Calculated properties

MgOSc2 (R3m, no. 160) / r²SCAN / absolute value of the nuclear quadrupole coupling constant of oxygen: 0.680 MHz / frequency of the uppermost O NQR line: 0.204 MHz
Ni12Sc3V (P4/mmm, no. 123) / r²SCAN / bulk modulus B_0: 177 GPa
CsF6TlZn (Imma, no. 74) / r²SCAN / 3d-projected electron count per Zn site in the occupied bands: 9.9 / DOS-weighted average of E − E_VBM over occupied Zn 3d states: -3.19 eV / 2p-projected electron count per F site in the occupied bands: 5.7 / DOS-weighted average of E − E_VBM over occupied F 2p states: -3.02 eV
Sc4Pd4Pt5 (I4/m) / r²SCAN / DOS(E_F): 0.37 per eV per atom
MnO5Zn4 (P3m1, no. 156) / r²SCAN+U / ratio of bulk to shear moduli (K/G): 3.76 / longitudinal sound velocity v_L: 5.94 km s⁻¹ / transverse sound velocity: 2.63 km s⁻¹ / Debye-averaged speed of sound: 2.97 km s⁻¹ / Debye temperature T_D: 385 K / minimum lattice contribution to the thermal conductivity: 1.2 W/(m K)
RbNa2Bi (Pmmn) / r²SCAN+rVV10 / effective electron mass in the a direction: 0.068 m_e / conduction-band effective mass along c: 0.087 m_e / b-axis electron effective mass: 0.11 m_e
CdErNi4 (F-43m, no. 216) / r²SCAN / reflectance (λ = 450 nm): 46 % / reflectance (λ = 550 nm): 62 % / reflectance (λ = 633 nm): 68 % / reflectance (λ = 650 nm): 69 %
Ca2O7V2 (C2/m, no. 12) / HSE / theoretical VBM–CBM gap: 4.78 eV [lab value: Ca2O7V2 (P-1): band gap = 2.67 eV (powder, UV-visible absorption edge)]
SrPtGa (Pnma) / r²SCAN / λ at the reflectance dip: 460 nm / reflectance R(λ_dip): 43 %
Co3Pt5 (P4/mmm, no. 123) / r²SCAN / net spin moment: 1.00 μB per atom
Cu4Ti2Zn3 (P-3m1, no. 164) / r²SCAN / reflectance (λ = 450 nm): 42 % / reflectance (λ = 550 nm): 42 % / reflectance (λ = 633 nm): 47 % / reflectance (λ = 650 nm): 48 %
Mo3Si4Tm2 (P21/c, no. 14) / r²SCAN (remark: metallic, and in good metals electrons carry most of the heat) / ratio of bulk to shear moduli (K/G): 1.58 / longitudinal sound velocity v_L: 6.16 km s⁻¹ / transverse sound velocity: 3.61 km s⁻¹ / Debye-averaged speed of sound: 4.01 km s⁻¹ / Debye temperature T_D: 470 K / minimum lattice contribution to the thermal conductivity: 1.2 W/(m K)
AlBi2CsRb2 (Ibam, no. 72) / r²SCAN+rVV10 / mean atomic volume: 44.3 Å^3/atom
Na4NiO6Ru (C2, no. 5) / r²SCAN+U / absolute value of the nuclear quadrupole coupling constant of ruthenium: 38.9 MHz / frequency of the uppermost Ru NQR line: 10.8 MHz
GeSi3 (P-4m2, no. 115) / r²SCAN / NN Si–Si separation: 2.36 angstrom / distance between the nearest germanium and silicon atoms: 2.39 angstrom
AsNiO6Zn2 (C2/c, no. 15) / r²SCAN+U / average Bader volume per Zn atom: 10.1 Å³ / average Bader volume per Ni atom: 7.6 Å³ / average Bader volume per As atom: 5.9 Å³ / average Bader volume per O atom: 11.5 Å³
HfPt2Zn (Fm-3m, no. 225) / r²SCAN / enthalpy of formation: -0.92 eV per atom
Li2UPu3S6 (C2/m) / r²SCAN / enthalpy of formation: -1.93 eV per atom
CeNiRhSi2 (P4/nmm, no. 129) / r²SCAN / distance between the nearest nickel and silicon atoms: 2.34 angstrom / distance between the nearest rhodium and silicon atoms: 2.42 angstrom / distance between the nearest cerium and silicon atoms: 3.08 angstrom
HfMgPd2Sb2 (I-42d, no. 122) / r²SCAN / distance between the nearest hafnium and palladium atoms: 2.70 angstrom / distance between the nearest palladium and antimony atoms: 2.72 angstrom / distance between the nearest magnesium and palladium atoms: 2.78 angstrom
AsO6ScZn2 (C2/c, no. 15) / r²SCAN / electron band mass: 0.39 m_e
C22H30CdCl2N10O6S2 (P-1, no. 2) / r²SCAN+rVV10 shifted to the HSE06 gap / theoretical absorption onset energy minus bandgap: 0.08 eV / optical absorption edge at 10 μm⁻¹ (direct transitions only): 2.82 eV / direct optical absorption coefficient α at λ = 589 nm: 0.00 per μm / ideal PCE at 0.5 μm absorber thickness (direct transitions only): 6.9 %
BaGaGe2Pd (I-4m2, no. 119) / r²SCAN / main component V_zz of the EFG tensor at Ge: -7.57 ×10²¹ V/m² / η of the EFG at Ge: 0.86 / absolute value of the nuclear quadrupole coupling constant of germanium: 35.9 MHz / frequency of the uppermost Ge NQR line: 5.60 MHz
Fe2La4Mg3 (P2/m, no. 10) / r²SCAN / main component V_zz of the EFG tensor at Fe: -3.38 ×10²¹ V/m² / η of the EFG at Fe: 0.42